First-principles data

| Crystal | Symmetry | System | measured | Method | Shear sound speed (polycrystalline) [km s⁻¹] | θ_D from elastic constants [K] |
|---|---|---|---|---|---|---|
| In2GaN3 | P-3m1 | +2% biaxial strain in the (0001) plane | - | DFT-PBEsol | 2.704 | 397.1 |
| Mg2SiGeO6 | R3 | - | - | rigid-ion Morse (force field) | 4.559 | 714.0 |
| B2NP | P3m1 | +2.4% [1-100] uniaxial strain | - | DFT-PBEsol | 7.516 | 1191 |
| alpha-GeTe | - | (0001) biaxial strain, ε = -1% | unstrained GeTe (R3m): transverse speed of sound = 1.74 km/s (polycrystal, 300 K, resonant ultrasound), Debye temperature = 166 K (calorimetric, from liquid-helium-range heat capacity) | DFT-PBEsol | 2.331 | 258.8 |
| cobalt hafnium zirconium silicide (Co4HfZrSi4) | Cmmm | - | - | PET-OMAD-S (machine-learned potential) | 3.653 | 513.4 |
| GaBAs2 | P-4m2 | (001) biaxial strain, ε = +1.2% | - | DFT-PBEsol | 3.522 | 441.2 |